compound & symmetry & case & lab value & method & remark & result \\
\hline
ZrO2 & Pnma & (010) surface, 5.1 Å film & ZrO2 (phase not stated): electron affinity 2.07 eV & PBE0@PBE & - & E_vac − E_CBM 1.32 eV \\
Ba2FeNbO6 (barium ferroniobate) & P4/mmm & substitutional Pb on the Ba site (Pb(Ba)), 1 in 6 & - & r2SCAN+rVV10 & not the ground state; doubtful: it includes the strain energy of another functional's geometry & energy of substitution 4.26 eV \\
Zr2LuLaO7 & Imma & - & - & PBEsol & - & electron band mass 0.63 m₀ \\
BaSrTi2O6 (BST 50/50) & Imm2 & - & Ba0.5Sr0.5TiO3 (alloy, Pm-3m): optical gap 3.05 eV (film, spin-coated at 5500 rpm on Si, annealed at 850 C, Tauc plot from reflectance) & TPSS & - & computed band gap 2.23 eV \\
ZnHgMg2O4 & Amm2 & (010)-oriented surface, 15.9 Å film & - & revPBE+D3(BJ) & - & E_vac − E_VBM 5.38 eV \\
ZnMnPCl & R3m & - & - & LDA & not the ground state; doubtful: the k-mesh, or the interpolation on it, may be too coarse & net spin moment 1.22 μ_B/atom \\
AgAu2Pt3 & Amm2 & - & - & BLYP & - & electronic density of states near the Fermi level (within about 0.2 eV) 0.446 states/eV per atom \\
Cu3Au-type Pt3Mn & - & (111)-oriented surface, 4.5 Å film & - & PBEsol & doubtful & electronic density of states near the Fermi level (within about 0.2 eV) 1.116 states/eV per atom \\
ScSbSe2Te & R3m & ultrathin sheet, 1 layer & - & HSE06 & - & computed band gap 1.02 eV \\
cubic dilithium sulfide & - & (110)-oriented surface, 10.1 Å film & - & PBE & - & E_vac − E_VBM 5.44 eV \\
HfPtS4 & P2/m & sheet, 2 layers & - & r2SCAN+rVV10 & doubtful: the cells may differ in a second way, such as a distortion that only some of them made, so their differences needn't come from the stated change & E_vac − E_CBM 5.24 eV \\
demicheleite-(I) (bismuth thioiodide) & - & - & a = 8.513, b = 4.176, c = 10.262 Å (powder X-ray diffraction, on the paper's own axes), density 6.87 g/cm³ (298 K, X-ray) & r2SCAN & - & unit-cell parameter a 8.773 Å; cell length b 4.197 Å; c lattice constant 10.69 Å; density 6.212 g/cm3; mean nearest-neighbour (NN) spacing 2.796 Å; average nearest-neighbor distance around S (CN = 3) 2.706 Å \\
SrPtIn2 & Cmcm & (001) surface, 7.9 Å film & - & PBEsol & doubtful & electronic density of states near the Fermi level (within about 0.2 eV) 0.754 states/eV per atom \\
SnPbS2 & P21/m & ultrathin sheet, 2 layers & - & PBE & - & E_vac − E_CBM 2.69 eV \\
orthorhombic chromium monoboride & - & (001)-oriented surface, 8.7 Å film & CrB (Cmcm): work function 3.03 eV (298 K) & PBEsol & - & work function Φ 4.82 eV \\
MgCdCl4 & I-4 & substitutional Au on the Cd site (Au(Cd)), 1 in 5 & - & PBEsol & doubtful & mean distance between the dopant and its 4 nearest neighbours 2.429 Å \\